DFT results

Cs4CuCrF8 (#140); PBE+U; formation energy: -2.74 eV per atom
Ba2ZrPbO6 (#123); PBE (remark: doubtful: the gap is so narrow that the bands may be inverted); mean electron effective mass: 0.18 electron masses
CaZn2Cu3 (#65), -3% uniaxial strain along [100]; r2SCAN; energy relative to the unstrained cell: 4.480 meV/atom; uniaxial stress, positive in tension: -2.995 GPa
α-silicon nitride (#159), -3% biaxial strain in the (0001) plane, other dimensions held; PBE+D3; calculated band gap: 4.96 eV [measured: unstrained Si3N4 (P31c): optical gap = 5.6 eV (powder, diffuse reflectance edge)]
Cd2ZnSe3 (#119); PET-MAD-S 1.6 (machine-learned potential); elastic constant C44: 26.92 GPa; Poisson's ratio (Hill average): 0.331; longitudinal speed of sound in a polycrystal: 3.778 km/s; transverse speed of sound in a polycrystal: 1.898 km/s; elastic Debye temperature: 212.1 K
TaHfCN (#160); LAK; volume: 11.7 Å³ per atom
Y4SbO4Cl (#10); MACE-MPA-0 (machine-learned potential) (remark: without LO-TO splitting); highest zone-center phonon frequency: 413 cm⁻¹
SrMn2BiO6 (#107), no spin; r2SCAN (remark: doubtful: it includes the strain energy of another functional's geometry); energy relative to the ferromagnetic start: 1990 meV per Mn atom
Ba2MgIrO6 (Fm-3m); PBE; volume: 13.6 Å³ per atom
ordered Zr0.5Ti0.5WSi2 (#25), +0.5% biaxial strain in the (100) plane; LDA; volume: 15.3 Å³ per atom
ordered AlAs0.5Sb0.5 (#160); PET-OMAD-S (machine-learned potential); volume: 25.9 Å³ per atom
Li2TaNbO6 (R3), +1% biaxial strain in the (0001) plane; PBE; energy relative to the unstrained cell: 1.211 meV/atom; mean in-plane stress, positive in tension: 2.100 GPa